Calculated properties

rhombohedral KCrTe₂ in R3̄m / r2SCAN+rVV10 / modulus of rigidity 24 GPa / modulus of elasticity in tension 60 GPa
tetragonal YB₄ in P4/mbm / r²SCAN / modulus of rigidity 149 GPa / modulus of elasticity in tension 352 GPa [experiment: Young's modulus 350 GPa]
cubic Mg₂Ge / r²SCAN / modulus of rigidity 50 GPa / modulus of elasticity in tension 115 GPa [experiment: shear modulus 46.9 GPa (single crystal, isotropic average of measured single-crystal elastic constants)]
hexagonal NaAgF₂ in P6₃/mmc / r²SCAN / modulus of rigidity 17 GPa / modulus of elasticity in tension 48 GPa
tetragonal CsScO₂ in I4̄2d / r²SCAN / modulus of rigidity 18 GPa / modulus of elasticity in tension 48 GPa
tetragonal Fe₅ZnAl₉ in I4 / r²SCAN / modulus of rigidity 90 GPa / modulus of elasticity in tension 216 GPa
tetragonal ZnSnBi₂ in I4̄2d / r2SCAN+rVV10 / modulus of rigidity 19 GPa / modulus of elasticity in tension 49 GPa
TlBa2IrTa2O9 in P-3m1 / r²SCAN / modulus of rigidity 105 GPa / modulus of elasticity in tension 266 GPa
CaYPt2 in Cmcm / r²SCAN / modulus of rigidity 31 GPa / modulus of elasticity in tension 83 GPa
triclinic Ca₃TiO₄ in P1̄ / r2SCAN+U / modulus of rigidity 79 GPa / modulus of elasticity in tension 197 GPa
cubic MgSiF₆ in Pn3̄ / r²SCAN / modulus of rigidity 45 GPa / modulus of elasticity in tension 98 GPa
tetragonal Fr₂HgO₂ in P4₂/mnm / r²SCAN / modulus of rigidity 3 GPa / modulus of elasticity in tension 9 GPa
orthorhombic Fe₂TiO₅ in Cmc2₁ / r2SCAN+U / modulus of rigidity 17 GPa / modulus of elasticity in tension 48 GPa
orthorhombic Cs₂CaTe₂ in Ibam / r2SCAN+rVV10 / modulus of rigidity 4 GPa / modulus of elasticity in tension 11 GPa
tetragonal CoMnN in P4/mmm / r²SCAN / modulus of rigidity 101 GPa / modulus of elasticity in tension 251 GPa
cubic HfOs₃B in Pm3̄m / PBEsol / modulus of rigidity 186 GPa / modulus of elasticity in tension 463 GPa
Mn2TiGe in Fm-3m / r2SCAN+rVV10 / modulus of rigidity 56 GPa / modulus of elasticity in tension 142 GPa
orthorhombic Co₂Rh in Pnma / PBEsol / modulus of rigidity 102 GPa / modulus of elasticity in tension 269 GPa
orthorhombic CrCoSi in Pnma / r²SCAN / modulus of rigidity 125 GPa / modulus of elasticity in tension 301 GPa
tetragonal ThFe₂As₂ in I4/mmm / r²SCAN / modulus of rigidity 53 GPa / modulus of elasticity in tension 138 GPa
GeBi2Po2Te2 in R-3m / r2SCAN+D4 / modulus of rigidity 20 GPa / modulus of elasticity in tension 50 GPa
cubic LaTbMgAl in F4̄3m / r²SCAN / modulus of rigidity 32 GPa / modulus of elasticity in tension 80 GPa
tetragonal Li₄CaF₆ in P4/mmm / r²SCAN / modulus of rigidity 46 GPa / modulus of elasticity in tension 113 GPa
orthorhombic Cu₅AuSnGe in Pmm2 / r²SCAN / modulus of rigidity 37 GPa / modulus of elasticity in tension 100 GPa
Pa5Se4S in R-3m / r²SCAN / modulus of rigidity 38 GPa / modulus of elasticity in tension 101 GPa
NaCrTe2 in P63/mmc / r²SCAN / modulus of rigidity 19 GPa / modulus of elasticity in tension 48 GPa
tetragonal Fe₄Al₅ in I4/mmm / r²SCAN / modulus of rigidity 42 GPa / modulus of elasticity in tension 113 GPa
tetragonal Sm₂CrCo₃Si₄ in P4̄m2 / r²SCAN / modulus of rigidity 68 GPa / modulus of elasticity in tension 171 GPa
trigonal YMnNi₂Ge₂ in P3̄m1 / r²SCAN / modulus of rigidity 65 GPa / modulus of elasticity in tension 166 GPa
tetragonal Cr₅B₂As in I4/mcm / r²SCAN / modulus of rigidity 121 GPa / modulus of elasticity in tension 283 GPa
orthorhombic Lu₄FeCo₃C₄ in Pmmm / PBEsol / modulus of rigidity 72 GPa / modulus of elasticity in tension 186 GPa
KMoO2(PO4) in Fddd / r2SCAN+rVV10 / modulus of rigidity 22 GPa / modulus of elasticity in tension 56 GPa